DFT results

At the r2SCAN level, FeB3 (space group P21/m) shows a ΔHf of -0.08 eV/atom.
According to r2SCAN, Cu24Al7Sn intermetallic (space group Fm-3m) has a D_calc of 7.71 g/cm^3, an E_compound − E_competing phases of 32 meV/atom, a crystal binding energy relative to isolated atoms of 3.95 eV/atom and a density of states at the Fermi energy of 0.24 per eV per atom.
According to r2SCAN, a (107)-oriented surface of titanium tantalum boride Ti2TaB4 (space group Imm2) has an E_surf of 3.40 J/m^2.
According to r2SCAN+rVV10, a (101)-oriented surface of scandium zirconium nitride Sc5ZrN4 (space group P2/m) has an E_surf of 1.61 J/m^2.
At the HSE06 level, Sr2Ba2NaSiS4 (space group I-4) shows a calculated lowest direct bandgap of 2.24 eV and a calculated Eg^SOC of 2.17 eV.
According to PBEsol, the zirconium tantalum carbide Zr3Ta6C7 (space group P-31m) has a bulk modulus of 253 GPa.
At the r2SCAN+U level, the strontium calcium vanadium oxide Sr3Ca2V3O13 (space group P-1) shows a ΔHf of -2.99 eV/atom.
At the r2SCAN level, the lanthanum gallium molybdenum oxide La3Ga3Mo2O12 (space group P1) shows a ΔHf of -2.58 eV/atom.
According to r2SCAN, the sodium lithium beryllium oxide NaLiBe3O4 (space group I4_1/a) has a bulk modulus of 146 GPa.
At the revTPSS level, the titanium nitride Ti5N6 (space group P3) shows a V/N of 10.2 Å3/atom.
According to r2SCAN, Ga4Hf2Mg2Sc5B16 (space group R-3m) has a D_calc of 5.47 g/cm^3, an E_compound − E_competing phases of 27 meV/atom, a crystal binding energy relative to isolated atoms of 5.77 eV/atom and a density of states at the Fermi energy of 0.22 per eV per atom.
Measurements on Bi2S3 (Pnma) find a volume of 25.35 Å³/atom (diffraction). At the r2SCAN+rVV10 level, the bismuth sulfide Bi2S3 (space group P-3c1) shows a V/N of 27.3 Å3/atom.
According to r2SCAN+rVV10, Mg3Se2S (space group Immm) has a calculated lowest direct bandgap of 2.68 eV.
At the HSE06 level, V8Al9Zn14CuN32 (space group P1) shows a calculated energy band gap of 2.62 eV.
According to HSE06, Cs2NdDySe2S2 (space group Pm) (remark: 4f levels left out) has a calculated lowest direct bandgap of 2.67 eV and a calculated Eg^SOC of 2.55 eV.
At the r2SCAN level, IrPd4Cu9Ga2 intermetallic (space group Cmmm) shows a bulk modulus of 175 GPa.
According to r2SCAN, the potassium cadmium tin oxide K2CdSnO4 (space group I-4) has a ΔHf of -1.60 eV/atom.
According to r2SCAN, ThNbB4 (space group Cmmm) has a shear modulus of 173 GPa and a Young's modulus of elasticity of 407 GPa.
According to the study of adsorption in BEEF-vdW (on RPBE's structures), a (111)-oriented surface of fluorite-type NiSi2 has a BEEF-vdW ensemble uncertainty in the H adsorption energy of 0.11 eV, a BEEF-vdW ensemble spread in ΔE_ads(CO) of 0.12 eV and a Bayesian error estimate (BEEF-vdW) for the difference in hydrogen and CO adsorption energies of 0.10 eV.
At the r2SCAN+rVV10 level, Sc6In2N5 (space group P63/mmc) shows a ΔHf of -1.81 eV/atom.
At the r2SCAN level, NaGaTe2 (space group I-42d) shows a shear modulus of 7 GPa and a Young's modulus of elasticity of 19 GPa.
According to r2SCAN, a (010)-oriented surface of TaGa2 intermetallic (space group Cmcm) has an E_surf of 1.62 J/m^2.
At the HSE06 level, Ca12Te4O25 (space group P1) shows a calculated energy band gap of 4.45 eV.
At the r2SCAN level, a (112)-oriented surface of actinium gallium aluminum oxide Ac2GaAlO6 (space group P4/mmm) shows an E_surf of 1.60 J/m^2.
According to HSEsol, Al2Nb6O11 (space group P-3m1) has a V/N of 11.4 Å3/atom.
At the r2SCAN level, a neutral Co vacancy in CoNiSi (space group Pnma) shows a vacancy-induced Δμ_tot of -1.01 μ_B.
At the HSE06 level, ZnScPO4F2 (space group Pna2_1) shows a V/N of 11.7 Å3/atom.
At the r2SCAN level, a (21-1)-oriented surface of TaHfO3N (space group P2_1/c) shows a H2 adsorption energy ΔE_ads in the molecular state from r2SCAN of -0.15 eV.
Measurements on NiSi (Pnma) find a volume of 12.15 Å³/atom (diffraction). At the r2SCAN level, NiSi (space group P4/nmm) shows a V/N of 11.4 Å3/atom.
According to r2SCAN, a (10-12)-oriented surface of tantalum rhenium nitride Ta4ReN3 (space group P-6m2) has an E_surf of 2.75 J/m^2.
At the r2SCAN level, Ir6Cs3Ge5Si (space group Imm2) shows a D_calc of 8.64 g/cm^3, an E_compound − E_competing phases of 46 meV/atom, a crystal binding energy relative to isolated atoms of 4.94 eV/atom and a density of states at the Fermi energy of 0.53 per eV per atom.
According to r2SCAN, Li5W3O12H (space group P-1) has a D_calc of 4.60 g/cm^3, an E_compound − E_competing phases of 35 meV/atom and a crystal binding energy relative to isolated atoms of 5.53 eV/atom.